Calculations on LiZn2GaO4 in I-42m with PET-MAD-S 1.6 (machine-learned potential) yield a volume of 11.3 Å³ per atom.

Calculations on CrAu₃ in #221 with AM05 yield a bulk modulus of 154 GPa.

With r²SCAN, we obtain for YCuOSe in #129 (under 2.5 GPa pressure) a static permittivity of 17.1.

With r²SCAN, we obtain for TaTiCo6 in P4/mmm (remark: doubtful: the average over energy may be far from the value at the Fermi level itself, and can even change the other way) a density of states within about 0.2 eV of the Fermi level of 0.796 states/eV per atom.

Calculations on Y2NBr3 in C2/m with DD-RSH-CAM+SOC yield a calculated band gap of 3.95 eV.

Calculations on LaNi₂Si₂ in #139 with r²SCAN (remark: doubtful) yield a density of 6.377 g/cm³, a mean distance to the nearest neighbour of 2.500 Å, a lattice constant a of 4.101 Å and a mean distance from the Ni site to its 4 nearest neighbours of 2.333 Å. Experiment gives it a = 4.111, c = 9.69 Å (BaAl4 type).

Calculations on Ba₂LuAgO₄ in #123 with PBEsol (remark: doubtful: two programs disagree under PBEsol) yield a lowest optical phonon at the zone centre (negative if imaginary) of 27.72 cm⁻¹.

Calculations on TiAu₂Zn in #123 with LDA yield a density of states within about 0.2 eV of the Fermi level of 0.794 states/eV per atom and a mean Fermi velocity of 4.794 10⁵ m/s.

With r2SCAN+D3(BJ), we obtain for GeSnS₃Te in #156 (-1% (0001) biaxial strain) (remark: doubtful: two programs disagree under rVV10) a strain normal to the (0001) plane of 0.772 %.

With optB86b-vdW, we obtain for Al₃BN₂P₂ in #156 an energy of formation of -0.77 eV per atom.

Calculations on LaSc₂In₂Ga in #139 with PET-OMat-S (machine-learned potential) yield an energy of formation of -0.48 eV per atom.

Calculations on Ti₆SeO₅ in #189 with PBEsol (remark: without LO-TO splitting) yield a top optical phonon of 489 cm⁻¹.

With LDA, we obtain for TiC in I4/mmm a volume of 9.6 Å³ per atom. Experimentally, TiC (Fm-3m) has a volume of 10.13 Å³/atom (diffraction).

Calculations on Pb₂SSe in #12 (-3% (001) biaxial strain) with r²SCAN yield a volume of 27.0 Å³ per atom.

Calculations on Sc₄CS₂ in #65 (in the unit cell of Y₄CS₂) with PBEsol yield a density of states within about 0.2 eV of the Fermi level of 0.770 states/eV per atom.

With PBEsol, we obtain for Sr₂PdCu in #160 a volume of 31.1 Å³ per atom.

With r²SCAN, we obtain for CsCdBi in #129 (+1.8% [100]/[001] shear strain) (remark: without LO-TO splitting) a top optical phonon of 121 cm⁻¹.

With BLYP, we obtain for Ca₂Rh₃As in #166 a density of states within about 0.2 eV of the Fermi level of 0.561 states/eV per atom.

With PET-MAD-S 1.6 (machine-learned potential), we obtain for Y2AgAu3In2 in P-4m2 a bulk modulus of 78 GPa.

With r²SCAN, we obtain for NaAcTe₂ in #166 a mean electronic relative permittivity of 5.809, a long-wavelength refractive index (mean over directions) of 2.410 and a birefringence (extraordinary less ordinary index) of -0.210.

With r²SCAN, we obtain for HfZrCu in P4/nmm a volume of 18.9 Å³ per atom.

Calculations on In2GaAl3Sb6 in P31m with PBEsol yield an elastic constant C13 of 25.06 GPa, an elastic constant C33 of 101.5 GPa, an elastic constant C44 of 20.62 GPa, a Poisson's ratio (Hill average) of 0.279, a Vickers hardness (empirical estimate) of 3.886 GPa and a longitudinal speed of sound in a polycrystal of 4.095 km/s.

With optB88-vdW, we obtain for InSbSeTe2 in C2/m (+2% uniaxial strain along [010]) an energy relative to the unstrained cell of 1.953 meV/atom and a uniaxial stress, positive in tension of 0.951 GPa.

With SG4, we obtain for chalcopyrite CdSnSb₂ (+2.4% (100) biaxial strain) (remark: doubtful: differences from other cells or methods may come from unequal k-meshes, smearings or other settings) a lowest optical phonon at the zone centre (negative if imaginary) of 29.43 cm⁻¹.